compound & symmetry & case & method & remark & result & lab value \\
\hline
Cs2AgTaS4 & Fddd & - & r2SCAN+rVV10 & - & computed band gap 2.8 eV & - \\
ScCu4Sn & F-43m & - & DFT (r2SCAN) & - & net magnetization 0.0 μ_B/atom & - \\
ScHf$_{3}$N$_{4}$ & Pm-3m & - & Ziman's formula (on r2SCAN's electron-phonon coupling, with PBEsol's spin-orbit correction) & - & phonon-limited TCR at 300 K (r2SCAN, including any SOC correction) 0.430 % per K & - \\
LaGa$_{2}$Al$_{2}$ & I4/mmm & - & DFT (r2SCAN) & - & phonon-limited resistivity at 300 K along the most conductive direction (r2SCAN, with any spin-orbit correction) 15.72 uOhm cm & - \\
ordered Ta$_{0.5}$Nb$_{0.5}$B & Amm2 & - & DFT (r2SCAN) & - & elastic shear modulus 220 GPa; Young's modulus of elasticity 525 GPa & - \\
LaTeCl & Pnma & - & HSE06+D3 & - & volume per atom 27 Å³ per atom & - \\
Li$_{5}$Ni$_{2}$O$_{2}$F$_{5}$ & I4/mmm & - & r2SCAN+U & - & incompressibility 109 GPa & - \\
CsK$_{2}$SnTe$_{3}$ & P2$_{1}$/c & - & hybrid DFT (HSE06) & - & computed smallest direct band-gap energy E$_{g}$,dir 1.87 eV & - \\
β-Al$_{2}$TiO$_{5}$ & - & temperature: 300, grain: 20, mass of: Ti, mass: 183.8 & Boltzmann equation in r2SCAN, with Ti's mass set to 183.8 & - & r2SCAN Boltzmann-transport lattice thermal conductivity κ$_{lat}$ at 300 K, averaged over x, y and z, with the mass of one element artificially changed 10.24 W m⁻¹ K⁻¹; maximum directional κ$_{L}$ at 300 K from the r2SCAN phonon Boltzmann transport equation with one element's mass modified 10.87 W m⁻¹ K⁻¹; smallest principal component of the lattice thermal conductivity tensor at 300 K from the Boltzmann transport equation with r²SCAN and a modified mass for one element 9.06 W m⁻¹ K⁻¹; lattice thermal conductivity anisotropy κ$_{max}$/κ$_{min}$ at 300 K with one element's mass changed (BTE, r2SCAN) 1.20; orientationally averaged lattice thermal conductivity κ$_{l}$ at 300 K with monoisotopic elements and mass substitution on one species (Peierls–Boltzmann equation, r2SCAN) 10.35 W m⁻¹ K⁻¹; average frequency-normalised phonon broadening at 300 K from Boltzmann transport in r2SCAN with a modified mass for one element 2.57 % & - \\
infinite-layer SrCuO$_{2}$ & - & - & r2SCAN+U & - & incompressibility 123 GPa & - \\
DyIr2Si2 & P4/nmm & - & DFT (r2SCAN) & - & D$_{calc}$ 12.13 g/cm3; energy above the lowest-energy combination of other phases 29 meV atom⁻¹; total density of states (TDOS) at E$_{F}$ 0.43 per eV per atom & - \\
YZnSn & P6$_{3}$/mmc & - & rev-vdW-DF2 & - & net magnetization 0.0 μ_B/atom & - \\
beta-Bi$_{2}$Ti$_{4}$O$_{11}$ & - & - & DFT (r2SCAN) & - & E$_{f}$ -2.8 eV per atom & - \\
SnTe$_{5}$ & P2/m & (001)-oriented surface & r2SCAN+rVV10 & - & WF 4.7 eV & - \\
NiFe2O4 & P4122 & temperature: 300 & Boltzmann equation in r2SCAN+U & without scattering by spins & r2SCAN+U direction-averaged lattice thermal conductivity κ$_{L}$ at 300 K 26.78 W m⁻¹ K⁻¹; minimum over directions of the lattice thermal conductivity κ$_{l}$ at 300 K from Boltzmann transport using r2SCAN with a Hubbard U correction 26.10 W m⁻¹ K⁻¹; lattice thermal conductivity anisotropy κ$_{max}$/κ$_{min}$ at 300 K (r2SCAN+U, BTE) 1.08 & NiFe2O4 (Fd-3m): thermal conductivity = 12.3 W/(m K) (polycrystal, 93.3% dense, 300 K, laser flash diffusivity) \\
Dy$_{5}$Mg$_{2}$ & I4/mmm & - & DFT-PBEsol & - & volume per atom 28 Å³ per atom & - \\
AuCu3-type YbSn$_{3}$ & - & - & DFT (r2SCAN) & - & volume per atom 26 Å³ per atom & volume = 25.68 Å³/atom (diffraction) \\
Cu2InGaTe4 & I-4 & - & hybrid DFT (HSE06) & - & volume per atom 29 Å³ per atom & - \\
Ba$_{4}$Hf$_{3}$O$_{10}$ & I4/mmm & - & r2SCAN+rVV10 & - & E$_{f}$ -3.6 eV per atom & - \\
Ca$_{3}$Pd$_{2}$Ga$_{2}$ & Pbcm & (210)-oriented surface & DFT (r2SCAN) & - & WF 3.0 eV & - \\
VFe4Co & P4/mmm & (116) surface & DFT (r2SCAN) & - & surface energy γ 2.8 J m-2 & - \\
SbSeS$_{5}$ & P1 & - & r2SCAN+rVV10 & - & incompressibility 9 GPa & - \\
Ba$_{2}$MgO$_{3}$ & C2/c & - & hybrid DFT (HSE06) & - & computed band gap 5.1 eV & - \\
NaC10NF14 & P-1 & (010) surface & DFT (r2SCAN) & - & E$_{vac}$ − E$_{VBM}$ 6.5 eV & - \\
Mn$_{4}$Co$_{5}$Ga & R-3m & (01-15)-oriented surface & DFT (r2SCAN) & - & surface energy γ 2.2 J m-2 & - \\
double perovskite Sr$_{2}$NdBiO$_{6}$ & - & - & hybrid DFT (HSE06) & - & lattice thermal conductivity κ$_{a}$ at 300 K (Boltzmann transport, HSE06 hybrid functional) 2.32 W m⁻¹ K⁻¹; κ$_{ph}$,b (300 K, HSE06 BTE) 2.30 W m⁻¹ K⁻¹; κ$_{L}$,c (300 K, BTE, HSE06) 2.27 W m⁻¹ K⁻¹; phonon MFP at 50% of cumulative κ$_{L}$ at 300 K from the HSE06 Boltzmann transport equation 24.3 nm; isotopically pure mean κ$_{L}$ at 300 K (HSE06, BTE) 2.36 W m⁻¹ K⁻¹; four-phonon scattering fraction for heat-carrying phonons at 300 K (BTE, HSE06) 16.2 % & - \\
CsBrO$_{4}$ & I4$_{1}$/amd & - & DFT (r2SCAN) & - & E$_{f}$ -0.4 eV per atom & - \\
YAlN$_{2}$ & Pmc2$_{1}$ & - & G0W0 from r2SCAN, before the exciton & - & computed E$_{g}$ (G0W0, no excitonic correction) 2.88 eV & - \\
ZnFe2O4 & Imma & - & Boltzmann equation in r2SCAN+U & - & off-diagonal share of the phonon thermal conductivity at 300 K in an r2SCAN+U BTE calculation 4.32 %; average phonon linewidth-to-frequency ratio at 300 K from the Boltzmann transport equation with r2SCAN+U 2.31 % & - \\
Sr3Pd3Cd & Cmcm & - & DFT (r2SCAN) & - & phonon-limited resistivity at 300 K along the most conductive direction (r2SCAN, with any spin-orbit correction) 18.09 uOhm cm & - \\
Sc$_{3}$Zr$_{2}$N$_{4}$ & P-3m1 & - & DFT (r2SCAN) & - & intermediate-to-maximum principal plasma frequency ratio 1; integrated solar absorptance A$_{sol}$ of an optically flat surface 42 %; luminous transmittance in daylight (10 nm film) 45 %; plasmonic quality factor −ε$_{1}$/ε$_{2}$ at 633 nm 0.53; spectral reflectance at 633 nm 62 %; polarization contrast in reflectance at 633 nm 1 points & - \\
Ruddlesden-Popper Ba2SnO4 & I4/mmm & - & r2SCAN+rVV10 & - & D$_{calc}$ 6.68 g/cm3; energy above the lowest-energy combination of other phases -29 meV atom⁻¹; cohesion energy 5.46 eV per atom & Ba2SnO4 (I4/mmm): density = 6.4 g/cm³ (nanostructure, experimental, nanocrystalline powder, hydrostatic in toluene) \\